Within vdW-DF-cx, rock-salt GaN in Fm-3m (remark: doubtful: it includes the strain energy of another functional's geometry) is found to have a formation energy of -0.34 eV/atom. Experiment gives GaN (P63mc) a formation enthalpy of -0.81 eV/atom (298 K, thermochemical tables).
Mn₃W₃B₄ in Amm2 was studied in MACE-MPA-0 (machine-learned potential), where its bulk modulus equals 274 GPa.